Formula & Symmetry & System & Theory & Remark & Result & experimental value \\
\hline
zirconium rhodium gallium germanide (Zr$_3$RhGa$_3$Ge$_2$) & P$\bar{6}$2m & - & HSEsol+SOC & - & D(E) averaged from about 0.2 eV below to about 0.2 eV above E$_F$ 0.534 states/eV per atom & - \\
barium silver arsenide (BaAg$_2$As$_2$) & P4/mmm & - & r²SCAN & - & D(E) averaged from about 0.2 eV below to about 0.2 eV above E$_F$ 0.344 states/eV per atom; Drude ħω_p (rms average over x, y and z) 5.379 eV; in-plane Drude plasma frequency 3.891 eV; c-axis Drude plasma frequency 7.518 eV; direction-averaged ρλ 16.08 10⁻¹⁶ Ω m²; basal-plane ρλ 26.22 10⁻¹⁶ Ω m² & - \\
magnesium cadmium zinc telluride (Mg$_2$CdZnTe$_4$) & I$\bar{4}$ & - & PET-OMAD-S (machine-learned potential) & - & formation energy from the elements -0.60 eV per atom & - \\
cobalt bismuth selenide (CoBiSe) & Pmn2$_1$ & - & PET-OMat-S (machine-learned potential) & - & G$_H$ 51.94 GPa; Young's modulus E in the Hill approximation 131.7 GPa; Poisson's ratio (Hill) 0.268; v$_L$ (polycrystal) 4.139 km s⁻¹; v$_t$ (polycrystal) 2.332 km s⁻¹; Debye temperature from elastic constants 284.1 K & - \\
Na2PbBr4 & Cmmm & - & r²SCAN & - & ρ$_{calc}$ 4.301 g cm⁻³; mean nearest-neighbour (NN) spacing 3.022 angstrom; lattice parameter a 8.414 angstrom; b-axis length 12.16 angstrom; c 4.323 angstrom; mean first-shell distance ⟨R⟩ for the Br site 3.026 angstrom & - \\
SnGeBi$_2$Te$_5$ & R3m & - & r2SCAN+rVV10 & without LO-TO splitting & top zone-centre optical mode 175 cm^-1 & - \\
intermetallic TiMoNiAl & F$\bar{4}$3m & - & PBEsol & - & bulk modulus B 175 GPa & - \\
AgCNSe & Pnnm & - & PBEsol & - & lowest zone-centre optic mode frequency (negative when imaginary) 15.45 cm^-1 & - \\
intermetallic InTiGa$_2$ & P4/mmm & - & HSE06 & - & D(E) averaged from about 0.2 eV below to about 0.2 eV above E$_F$ 0.502 states/eV per atom; mean carrier speed at the Fermi energy 6.065 10⁵ m/s & - \\
AuPS$_2$ & Cm & - & PBEsol+D3(BJ) & - & directionally averaged hole effective mass (harmonic mean) 0.753 m_e & - \\
Sr2CN2F2 & P-3m1 & - & r2SCAN+D3(BJ) & - & formation energy from the elements -2.42 eV per atom & - \\
molybdenum arsenide (MoAs$_2$) & C2/m & initial space group C2/m & r²SCAN & - & lattice parameter a 9.072 angstrom; b-axis length 3.327 angstrom; c 7.745 angstrom; ρ$_{calc}$ 8.014 g cm⁻³; mean nearest-neighbour (NN) spacing 2.545 angstrom; lattice angle β of the conventional cell 119.4 deg & a = 9.064, c = 7.718 Å (monoclinic, single crystal, X-ray diffraction, on the paper's own axes) \\
silver copper aluminum telluride (AgCuAl$_2$Te$_4$) & I$\bar{4}$ & biaxial ε$_∥$ = +2%, (100) plane & PBEsol & doubtful & relative permittivity ε$_r$ (electronic contribution, averaged over directions) 9.895; directionally averaged long-wavelength refractive index 3.146 & - \\
scheelite YNbO$_4$ & - & - & SCAN & - & calculated E$_{gap}$ 4.38 eV & YNbO4 (C2/c): band gap 4.4 eV (transmittance) \\
ordered KSe$_{0.25}$S$_{0.75}$ & P3m1 & - & LDA & - & directionally averaged hole effective mass (harmonic mean) 0.928 m_e & - \\
Be$_3$Zn$_3$S$_4$Te$_2$ & P3m1 & - & HSE06 & doubtful: it includes the strain energy of another functional's geometry & formation energy from the elements -0.81 eV per atom & - \\